DFT results

Task: estimate the PET-OMat-S (machine-learned potential) result for VCrSnC [P-3m1].
Answer: single-crystal elastic constant C44 61.70 GPa, maximum zone-centre phonon frequency ω_max of the modelled cell 638.7 1/cm, VRH Poisson's ratio 0.281, longitudinal acoustic velocity (polycrystalline average) 5.318 km s⁻¹, transverse sound velocity vt of the polycrystalline aggregate 2.933 km s⁻¹ and Debye temperature ΘD from the average sound velocity 410.6 K

Q: What does r²SCAN give for CaRhGeN [P4/nmm]?
A: The DOS near EF (about ±0.4 eV) is 0.220 states/eV per atom.

Q: What does EAM (force field) give for TiCoNiAl2 [Pc] (2/2 SL) (remark: doubtful: it relaxed to a cell whose proportions differ from the given one's by over 8%)?
A: The isotropic shear modulus μ (Hill approximation) is 40.04 GPa, the Young's modulus (Voigt–Reuss–Hill average) is 105.4 GPa, the VRH Poisson's ratio is 0.317, the longitudinal acoustic velocity (polycrystalline average) is 5.482 km s⁻¹, the transverse sound velocity vt of the polycrystalline aggregate is 2.840 km s⁻¹ and the Debye temperature ΘD from the average sound velocity is 386.5 K.

Task: estimate the HSE06 result for Sr2MgZnN [P4/mmm].
Answer: atomic volume 24.3 Å³/atom

Task: estimate the GGA-PBEsol result for AgAuGa2S4 [P222_1] (2/2 SL) (remark: doubtful: the gap is so narrow that the bands may be inverted).
Answer: electron effective mass 0.07 mₑ

Q: What does LAK give for CeS2 [Fm-3m]?
A: The atomic volume is 24.3 Å³/atom.
As measured, CeS2 (Pnma) has a volume of 22.42 Å³/atom (diffraction).

Task: estimate the TPSS result for MgFePd2 [Pmmm] (remark: not the ground state).
Answer: magnetic moment 0.88 μB/atom

Q: What does AM05 give for L12 TiPd3?
A: The calculated band gap is 0.00 eV.

Q: What does r²SCAN give for ordered SrSi0.5Ge0.5O3 [Pmma] (2/2 SL)?
A: The formation energy is -2.75 eV/atom.

Task: estimate the r²SCAN result for TiGeO4 [Cmmm] (1/1 SL) (remark: doubtful: two programs disagree under PBEsol).
Answer: real part of the complex refractive index at 589 nm 2.474 and extinction coefficient k at 193 nm 0.918

Task: estimate the HSE06 result for CrMnO4 [Cmcm] (remark: not the ground state).
Answer: magnetic moment 0.83 μB/atom
As measured, Mn0.5Cr0.5O2 (alloy, orthorhombically distorted rutile, CaCl2 type, Pnnm) has a saturation moment per atom of 0.107 μB.

Task: estimate the HSE06 result for CsAuSeS [Pmc2_1] (2/2 SL).
Answer: ρ 5.772 g/cm³, mean nearest-neighbour (NN) spacing 2.717 angstrom, lattice parameter a 3.664 angstrom, lattice constant b 8.340 angstrom, lattice constant c 8.302 angstrom and average bond length from S to its 2 closest atoms 2.381 angstrom

Q: What does GGA-PBEsol give for ordered ZrCuSi0.5Ge0.5P [P-4m2] (1/1 SL)?
A: The DOS near EF (about ±0.4 eV) is 0.187 states/eV per atom.

Task: estimate the PBEsol+D3 result for AlGaSnBi2 [P4/nmm] (1/1 SL).
Answer: formation energy 0.12 eV/atom

Task: estimate the GGA-PBEsol result for BaSe2Te [P-42_1m].
Answer: atomic volume 28.0 Å³/atom

Q: What does GGA-PBEsol give for Ga2VPO8 [P-4] (1/1 SL)?
A: The atomic volume is 16.9 Å³/atom.